First-principles data

| crystal | space group | method | remark | top optical phonon [cm-1] | measured |
|---|---|---|---|---|---|
| Na2NbF6 | P42/mnm, No. 136 | r²SCAN | has imaginary modes; without LO-TO splitting | 599 | - |
| La2Cu2O2TeS | P4mm, No. 99 | r²SCAN | without LO-TO splitting | 440 | - |
| TaNb2O6 | P42/mnm, No. 136 | r²SCAN | has imaginary modes; without LO-TO splitting | 841 | - |
| ScSnF5 | Immm, No. 71 | r²SCAN | has imaginary modes; without LO-TO splitting | 518 | - |
| vacancy-ordered double perovskite Cs2WCl6 | - | r2SCAN+U+rVV10 | without LO-TO splitting | 335 | highest zone-centre phonon = 345 cm⁻¹ (powder, Raman) |
| BaAu2F8 | I-4, No. 82 | r²SCAN | without LO-TO splitting | 622 | - |
| BaCuTeF | P4/nmm, No. 129 | r²SCAN | has imaginary modes; without LO-TO splitting | 249 | - |
| Ge5As2Te8 | P-3m1, No. 164 | r2SCAN+rVV10 | has imaginary modes; without LO-TO splitting | 188 | - |
| wurtzite-stannite Ag2ZnGeS4 | - | r²SCAN | without LO-TO splitting | 392 | - |
| (C10H10N2I)(PF6) | C2/m, No. 12 | r2SCAN+rVV10 | has imaginary modes; without LO-TO splitting | 3233 | - |
| ordered Mg0.5Cd0.5Se | Pmc21, No. 26 | r2SCAN+rVV10 | without LO-TO splitting | 292 | - |
| MnHfSe4 | P2/m, No. 10 | r2SCAN+rVV10 | without LO-TO splitting | 271 | - |
| KNaEuNbO5 | P4/nmm, No. 129 | r²SCAN | without LO-TO splitting | 803 | - |
| CaB2O4 | Pbcn, No. 60 | r²SCAN | without LO-TO splitting | 1604 | - |
| TiSe | Pnma, No. 62 | r²SCAN | without LO-TO splitting | 292 | - |
| Nd2O2Se | P-3m1, No. 164 | r²SCAN | without LO-TO splitting | 425 | - |
| CsC3ON3 | P21/c | r²SCAN | without LO-TO splitting | 2269 | - |
| PtSeS | P21/m, No. 11 | r2SCAN+rVV10 | without LO-TO splitting | 323 | - |
| SrCaMnSe3 | Cmcm, No. 63 | r2SCAN+rVV10 | without LO-TO splitting | 257 | - |
| BaZnF4 | Pnma, No. 62 | r²SCAN | without LO-TO splitting | 517 | - |
| PrSbO4 | P21/c, No. 14 | r²SCAN | without LO-TO splitting | 756 | - |
| TiFe4Si3 | P4/mmm | r²SCAN | without LO-TO splitting | 494 | - |
| Ca2Cu(PO4)2 | C2/m, No. 12 | r²SCAN | without LO-TO splitting | 1129 | - |
| Na3SbS4 | I-43m, No. 217 | r²SCAN | without LO-TO splitting | 377 | - |